Computed values

When substitutional germanium on the phosphorus site (next to 4 Ga) in orthorhombic ordered Ga0.75Al0.25P in #38 (1 in every 16 substituted) is calculated with GGA-PBE, the cell length a is 3.880 Å, the b lattice parameter is 7.827 Å, the cell parameter along the c axis is 11.10 Å, the average of the 4 shortest interatomic distances from the doping site is 2.452 Å and the relative change in volume per atom is 0.919 %.
When In6Se3TeS2 in Cm is calculated with PET-OMat-S+D3(BJ) (machine-learned potential), the bulk elastic modulus is 26 GPa.
When the (11-20) facet of rhombohedral In4AlP3As2 in #160 (t_film = 6.2 Å) is calculated with GGA-PBE, the ionization energy is 5.05 eV.
We ran GGA-PBEsol on monoclinic Mg2SiGeO6 in #8 and found that its electron band mass is 0.40 m₀.
When the (10-10) facet of trigonal ZrTaN2 in #164 (t_film = 7.8 Å) is calculated with GGA-PBEsol, the work function φ is 3.95 eV.
We ran SevenNet-0 (machine-learned potential) on rhombohedral Hf2PtNiGe2 in #160 and found that its Hill-averaged shear modulus GH is 30.35 GPa, its VRH Young's modulus is 84.91 GPa, its elastic constant C11 is 183.1 GPa, its elastic constant C12 is 120.1 GPa, its elastic constant C13 is 118.9 GPa and its elastic constant C33 is 177.7 GPa.
When orthorhombic Co4HfZrSi4 in #65 is calculated with LDA, the ΔEf is -0.90 eV atom⁻¹.
When the (110) facet of cubic AgSe in #216 (t_film = 10.5 Å) is calculated with GGA-PBE, the mean nearest-neighbor separation is 2.542 Å, the slab thickness between the outermost nuclei is 8.848 Å and the minimum interatomic distance is 2.521 Å.
When high-temperature tetragonal niobyl phosphate is calculated with AM05 (remark: doubtful: it includes the strain energy of another functional's geometry), the ΔEf is -2.46 eV atom⁻¹.
As measured, LaOI (P4/nmm) has a = 4.144, c = 9.126 Å. We ran PBE+D3(BJ) on LaOI in P4/nmm and found that its cell length a is 4.144 Å, its cell parameter along the c axis is 8.992 Å, its calculated density is 6.061 g/cm3, its mean nearest-neighbor separation is 2.751 Å and its mean interlayer distance is 8.992 Å.
When a 2D form of monoclinic WMoS2Te2 in #6 (2L) is calculated with PBE+D3(BJ), the mean nearest-neighbor separation is 2.522 Å, the out-of-plane distance between the outermost atoms is 10.30 Å and the mean interlayer distance is 6.220 Å.
When bulk SiO2 (P42/mnm) is measured, the optical gap is 8.75 eV (single crystal, 290 K, optical absorption threshold). When the (110) facet of orthorhombic tridymite (silicon(IV) oxide) in #20 (t_film = 13.2 Å) is calculated with HSE06@PBE, the theoretical lowest direct bandgap is 3.476 eV.
When substitutional tungsten on the tantalum site in half-Heusler TaRuSb (1 in every 8 substituted) is calculated with GGA-PBEsol, the cell length a is 6.115 Å, the average of the 4 shortest interatomic distances from the doping site is 2.618 Å and the relative change in volume per atom is -0.380 %.
When monoclinic Th4Al7Zn in #10 (dopants on mutually distant sites) is calculated with PET-OMat-S (machine-learned potential), the energy of the pair relative to the two isolated defects is 0.007 eV.
We ran PET-OMat-S (machine-learned potential) on the (100) facet of orthorhombic PdNiGeSi in #31 (t_film = 10.0 Å) and found that its surface energy is 1.19 J m⁻².
We ran r2SCAN+D3(BJ) on a sheet of Sn2S3Se in Cm (2 layers) (remark: doubtful) and found that its hole effective mass (harmonic mean over directions) is 0.475 m₀.